First-principles data

Experiment gives CuGaTe2 (I-42d) a band gap of 1.23 eV (chalcopyrite). When chalcopyrite copper gallium ditelluride is calculated with DSH, the theoretical widest DOS gap near the Fermi level E_F is 1.639 eV and the theoretical energy of the lowest unoccupied state relative to the highest occupied state is 1.639 eV. When a neutral Se-on-S antisite (site 2 of 3) in Zn7S6Se [Imm2] (28-atom cell) is calculated with B3PW91, the theoretical widest DOS gap near the Fermi level E_F is 3.349 eV and the theoretical energy of the lowest unoccupied state relative to the highest occupied state is 3.349 eV. When neutral interstitial H in Rb4MnBr6 [R-3c] (44 atoms per supercell) is calculated with DFT (PBEsol), the theoretical widest DOS gap near the Fermi level E_F is 1.823 eV and the theoretical energy of the lowest unoccupied state relative to the highest occupied state is 1.823 eV. We ran hybrid DFT (HSE06) on Lu substituting for La (7-fold site) in La3BiO7 [Cmcm] (1 in 12) and found that its theoretical widest DOS gap near the Fermi level E_F is 2.928 eV and its theoretical energy of the lowest unoccupied state relative to the highest occupied state is 2.928 eV. We ran SCAN+rVV10 on Ga2Al2NP3 [P3m1] and found that its theoretical widest DOS gap near the Fermi level E_F is 0.517 eV and its theoretical energy of the lowest unoccupied state relative to the highest occupied state is 0.517 eV. We ran HISS on a Ti substitutional on I (site 2 of 2) in a sheet of LiInI4O12 (1 out of 8) (remark: doubtful) and found that its theoretical widest DOS gap near the Fermi level E_F is 4.052 eV. When undoped CuInS2 (I-42d) is measured, the band gap is 1.5 eV (optical absorption and thermoreflectance). When Cl substituting for S in chalcopyrite CuInS2 [I-42d] (1 in 16) is calculated with r2SCAN+rVV10, the theoretical widest DOS gap near the Fermi level E_F is 0.236 eV and the theoretical energy of the lowest unoccupied state relative to the highest occupied state is 0.000 eV. We ran hybrid DFT (HSE06) on a Lu substitutional on Sr (site 1 of 2) in RaSr3S4 [Cmmm] (1 out of 12) and found that its theoretical widest DOS gap near the Fermi level E_F is 3.176 eV and its theoretical energy of the lowest unoccupied state relative to the highest occupied state is 0.000 eV. We ran N12 on Sn substituting for As in Tl2BiAsTe4 [P2/m] (1 in 4) and found that its theoretical widest DOS gap near the Fermi level E_F is 0.211 eV and its theoretical energy of the lowest unoccupied state relative to the highest occupied state is 0.000 eV. In the lab, SrNbNO2 (perovskite, I4/mcm) shows a band gap of 1.8 eV (powder, UV-vis diffuse reflectance spectroscopy). We ran r2SCAN+D3(BJ) on SrNbNO2 [Ima2] and found that its theoretical widest DOS gap near the Fermi level E_F is 1.817 eV and its theoretical energy of the lowest unoccupied state relative to the highest occupied state is 1.817 eV. We ran hybrid DFT (HSE06) on a neutral F vacancy defect in sodium hexafluorobismuthate [R-3] (32 atoms per supercell) and found that its theoretical widest DOS gap near the Fermi level E_F is 3.490 eV, its theoretical energy of the lowest unoccupied state relative to the highest occupied state is 1.857 eV, its total spin moment per cell is 1 μB and its maximum local spin moment is 0.167 μB. When Ga2Al4P3As3 [Pmm2] is calculated with DFT (PBEsol), the theoretical widest DOS gap near the Fermi level E_F is 1.227 eV and the theoretical energy of the lowest unoccupied state relative to the highest occupied state is 1.227 eV. When a Ca substitutional on Sr (14-fold site) in Sr5Bi2O2 [P4/mmm] (1 out of 20) is calculated with r2SCAN+rVV10, the theoretical widest DOS gap near the Fermi level E_F is 0.970 eV and the theoretical energy of the lowest unoccupied state relative to the highest occupied state is 0.970 eV. When Mg3Pb4S3Se4 [Cm] is calculated with N12, the theoretical widest DOS gap near the Fermi level E_F is 0.445 eV and the theoretical energy of the lowest unoccupied state relative to the highest occupied state is 0.445 eV. When a Li substitutional on Zn (site 4 of 5) in CdZn5Te6 [Cm] (20% Li-doped) is calculated with WC, the theoretical widest DOS gap near the Fermi level E_F is 1.005 eV and the theoretical energy of the lowest unoccupied state relative to the highest occupied state is 0.000 eV. When Ga2Te5 (I4/m) is measured, the smallest direct gap is 1.36 eV (film, optical absorption corrected for scattering). When Ag substituting for Ga in Ga2Te5 [I4/m] (1 in 8) is calculated with r2SCAN+rVV10, the theoretical widest DOS gap near the Fermi level E_F is 1.128 eV and the theoretical energy of the lowest unoccupied state relative to the highest occupied state is 0.000 eV.